Crystal, Space group, Case, experiment, Functional, Volume [Å³/atom]
tetragonal CMgSnTi₂, P4/mmm, -, -, PBEsol, 15
rhombohedral Hg₃MgTe₅Zn, R3m, -, -, r²SCAN, 34
T-NbO₄Y, -, -, NbO4Y (C2/c): volume = 12.22 Å³/atom (diffraction), LDA, 12
tetragonal SSeSr₂, P4/mmm, -, -, r2SCAN-L, 29
monoclinic Ge₂SSeTe₂, Cm, -, -, rVV10, 32
rhombohedral SSeTe₂Zr₂, R3m, -, -, rVV10, 28
monoclinic SbSc₄Te₄, C2/m, uniaxial strain ∥ [001]: -1%, -, LDA, 26
orthorhombic As₄Ca₂CsRb₃Sr₂, Fmm2, at p = 1 GPa, -, PET-OMat-S (machine-learned potential), 37
rhombohedral AgI₆InNaY, R3, -1% isotropic strain within the (0001) plane, -, HSE06, 40
BaSrZrNbO6, F-43m, -, -, PBEsol, 14
rhombohedral MgO₂Zn, R3m, at p = 4 GPa, -, PET-OMat-S (machine-learned potential), 12
monoclinic As₂PdPtSr₂, Pc, -, -, r2SCAN+D3(BJ)-ATM, 23
trigonal Al₃CuRu₂, P3m1, -, -, PBEsol, 14
monoclinic In₃PS₃, Cm, -, -, PET-OMAD-S (machine-learned potential), 26
hexagonal GaInSe₃, P6₃/mmc, -, -, r²SCAN, 25
tetragonal AlI₄Li, I4̄, -, -, r2SCAN+D3(BJ), 39